How well do first-principles methods describe β-BiTaO4?

Band gap. Calculations give 4.50 eV with GW (G0W0 from r2SCAN), 3.38 eV with r2SCAN+D3(BJ)-ATM, 2.76 eV with WC, 4.30 eV with DD-r2SCANH with spin-orbit coupling, 4.20 eV with HSE06, 3.29 eV with r2SCAN+rVV10, 2.89 eV with vdW-DF3-opt1, 4.39 eV with G0W0 from r2SCAN, 4.12 eV with G0W0 with spin-orbit coupling, 4.10 eV with an optimally tuned hybrid with spin-orbit coupling, 2.85 eV with PBEsol, 3.39 eV with r²SCAN, 4.47 eV with DD-RSH-CAM with spin-orbit coupling and 2.86 eV with LDA. Measurements give 2.77 eV (powder, UV-visible diffuse reflectance) and 3.06 eV (powder, UV-vis diffuse reflectance).